Simulation summary

Q: What does r2SCAN+rVV10 give for Rb2NiSb2 (#63)?
A: The volume is 33 Å³ per atom.

Task: estimate the PBEsol result for Y6AsBi3Sb2 (#5).
Answer: volume 29 Å³ per atom

Q: What does PBEsol give for Co3Ru3Ni2Cu6 (#38)?
A: The volume is 11 Å³ per atom.

Task: estimate the HSE06 result for InNbO4 (#12).
Answer: volume 14 Å³ per atom
Experimentally, InNbO4 (P2/c) has a volume of 11.96 Å³/atom (diffraction).

Q: What does PBEsol give for ordered Mg0.5Zn0.5HfPt2 (#166)?
A: The volume is 16 Å³ per atom.

Task: estimate the PET-OMAD-S+D3(BJ) (machine-learned potential) result for ZrPtSSe3 (#6).
Answer: volume 20 Å³ per atom

Task: estimate the r2SCAN result for Hf2CuGe (#11).
Answer: volume 18 Å³ per atom

Q: What does SevenNet-0 (machine-learned potential) give for ZrAg4 (#71)?
A: The volume is 19 Å³ per atom.